Computed values

formula	space group	case	functional	remark	result	measured
magnesium sulfide (MgS)	P6₃mc	started as P63mc	GGA-PBEsol	-	shear modulus (Hill average) 18.21 GPa; Young's modulus (Hill average) 49.48 GPa; elastic constant C11 84.67 GPa; elastic constant C12 50.75 GPa; elastic constant C13 40.18 GPa	-
CSe2	P-3m1	-	r²SCAN+rVV10	-	density 5.613 g/cm³; mean distance to the nearest neighbour 2.250 Å; lattice constant a 3.087 Å; lattice constant c 6.091 Å; shortest distance from C to another atom 2.250 Å	-
PtBa	P6₃/mmc	-	HSE	-	computed band gap 0.00 eV	-
ordered TiIn₀.₅Al₀.₅	P4/mmm	+1.6% biaxial strain in the (100) plane	GGA-PBEsol	-	volume 17.5 Å³/atom	-
In₅BP₆	C2/m	at 20 GPa	GGA-PBEsol	-	density of states within about 0.4 eV of the Fermi level 0.341 states/eV per atom	-
AlCu₂Co₂Ir	Imm2	-	rMS-RPBEl	-	net magnetic moment 0.63 μB/atom	-
Pt₇Mn	Cmmm	-	WC	doubtful: it includes the strain energy of another functional's geometry	formation energy -0.14 eV/atom	-
Co4PtNi4	I4/mmm	-1.2% uniaxial strain along [100]	GGA-PBEsol	-	volume 10.9 Å³/atom	-
Cd₄FeHf	F4̄3m	-	SevenNet-l3i5 (machine-learned potential)	not the ground state	longitudinal speed of sound in a polycrystal 2.977 km/s; transverse speed of sound in a polycrystal 1.351 km/s; elastic Debye temperature 166.7 K	-
ZrPtSi3	P2/m	-	GGA-PBEsol	-	elastic Debye temperature 396.4 K	-
NbTa₂SbO₁₀	Pm	+3% biaxial strain in the (010) plane	GGA-PBEsol	-	energy relative to the unstrained cell 13.53 meV/atom; mean in-plane stress, positive in tension 4.633 GPa	-
AuPdSr₆Ba₄	Pmmm	-	GGA-PBEsol	-	formation energy -0.23 eV/atom	-
ordered Mg₀.₅Cd₀.₅Se	Amm2	on the lattice of MgCdTe2	HSE	-	computed smallest direct gap 1.911 eV; shear modulus (Hill average) 10.76 GPa; Young's modulus (Hill average) 25.03 GPa; Poisson's ratio (Hill average) 0.163; longitudinal speed of sound in a polycrystal 2.775 km/s; transverse speed of sound in a polycrystal 1.760 km/s	-
ordered Mg₀.₅Hg₀.₅GeP₂	I4̄	-2.4% uniaxial strain along [001]	GGA-PBEsol	-	hole mass (harmonic mean over directions) 0.235 m_e; median energy of the optical transitions 3.467 eV; energy relative to the unstrained cell 2.068 meV/atom; uniaxial stress, positive in tension -1.193 GPa	-
V5Se2S2	C2/m	+2.4% biaxial strain in the (001) plane	r²SCAN	-	longest distance from S to its first shell of neighbours 2.512 Å; strain normal to the (001) plane -1.530 %	-
ordered Mg₀.₅Zn₁.₅PbTe₃	Pmm2	-	GGA-PBEsol	without LO-TO splitting	highest zone-center phonon frequency 276 cm-1	-
ZnTiBr6	Fm-3m	-	GGA-PBEsol	-	bulk modulus 37 GPa	-
silver oxide (Ag₂O)	R3̄m	+2.4% biaxial strain in the (0001) plane	GGA-PBEsol	-	volume 14.0 Å³/atom	unstrained Ag2O (Pn-3m): volume 17.98 Å³/atom (diffraction)
PdPt₃S₈	R3̄m	-	HSE06+D3(BJ)	doubtful: it includes the strain energy of another functional's geometry	formation energy -0.43 eV/atom	-
Co₄RuSi₅	Cmmm	-	vdW-DF2	-	density of states within about 0.2 eV of the Fermi level 0.571 states/eV per atom; spin polarisation near the Fermi level -13.08 %; largest spin moment on one atom 0.506 μB	-
CoRuZrHf	F4̄3m	-	r²SCAN	-	formation energy -0.56 eV/atom	-
Zr₆Ge₂N	P3̄1m	+1% biaxial strain in the (11-20) plane	r²SCAN	-	lattice constant a 6.287 Å; lattice constant c 5.497 Å; density 6.300 g/cm³; mean distance to the nearest neighbour 2.417 Å; shortest distance from N to its first shell of neighbours 2.352 Å; longest distance from N to its first shell of neighbours 2.355 Å	-
Pt₂FeTi	I4/mmm	-	HSE	-	transverse speed of sound in a polycrystal 2.739 km/s; elastic Debye temperature 372.2 K	-
magnesium molybdate (MgMoO₄)	P4/nbm	-	LAK	doubtful: it includes the strain energy of another functional's geometry	formation energy -2.50 eV/atom	MgMoO4 (C2/m): formation enthalpy -329.9 kcal/mol (298 K)
Al₂Ti₅C₃ MAX phase	-	+1% biaxial strain in the (11-20) plane	GGA-PBEsol	-	volume 13.1 Å³/atom	-
ordered La₃MnIn₀.₅Ga₀.₅S₇	P3	no spin	GGA-PBEsol	doubtful: this method may have relaxed the cell to another structure than the given one	computed band gap 0.00 eV	-
epsilon-Cu3Sn	Pmmn	-	r²SCAN	-	volume 14.0 Å³/atom	volume 14.05 Å³/atom (diffraction)
Np₂KS₆	Immm	-	GGA-PBEsol	-	volume 22.7 Å³/atom	-
AsNO	I2₁2₁2₁	-	r²SCAN	-	bulk modulus 46 GPa	-
Heusler FeCo₂Ge	-	-	PET-OMat-S (machine-learned potential)	-	volume 11.8 Å³/atom	-
Ge₆TeSe₃S₂	P1	-3% biaxial strain in the (001) plane	GGA-PBEsol	-	longest distance from Ge to its first shell of neighbours 3.143 Å; strain normal to the (001) plane 2.247 %	-
wurtzite-derived Mg₂PN₃	-	-	HSE	-	longest distance from Mg to its first shell of neighbours 2.135 Å	-